Simulation summary

We ran HSE06+D3 on InSiS3 (R-3) (temperature: 300) and found that its HSE06 lattice thermal conductivity κ_lat in the c direction at room temperature from the phonon Boltzmann equation is 2.74 W/(m K).

We ran HSE06 on Cu2MgSiTe4 (I-42m) (temperature: 300) and found that its HSE06 lattice thermal conductivity κ_lat in the c direction at room temperature from the phonon Boltzmann equation is 4.82 W/(m K).

We ran HSE06 on Ba3Sr4O7 (R-3m) (temperature: 300) and found that its HSE06 lattice thermal conductivity κ_lat in the c direction at room temperature from the phonon Boltzmann equation is 3.17 W/(m K).

We ran HSE06 on LaGaTeO6 (P-31c) (temperature: 300) and found that its HSE06 lattice thermal conductivity κ_lat in the c direction at room temperature from the phonon Boltzmann equation is 6.07 W/(m K).

We ran HSE06 on wurtzite cadmium telluride (P6_3mc) (temperature: 300) and found that its HSE06 lattice thermal conductivity κ_lat in the c direction at room temperature from the phonon Boltzmann equation is 6.20 W/(m K). Measurements on CdTe (F-43m) find a thermal conductivity of 8 W/(m K) (295 K).

We ran HSE06 on CuMg2InSe4 (Cm) (temperature: 300) and found that its HSE06 lattice thermal conductivity κ_lat in the c direction at room temperature from the phonon Boltzmann equation is 2.38 W/(m K).

We ran HSE06 on Cu2HgSiSe3S (Cm) (temperature: 300) and found that its HSE06 lattice thermal conductivity κ_lat in the c direction at room temperature from the phonon Boltzmann equation is 1.34 W/(m K).

When GaGeO3 (P-31m) (temperature: 300) is calculated with HSE06, the HSE06 lattice thermal conductivity κ_lat in the c direction at room temperature from the phonon Boltzmann equation is 23.72 W/(m K).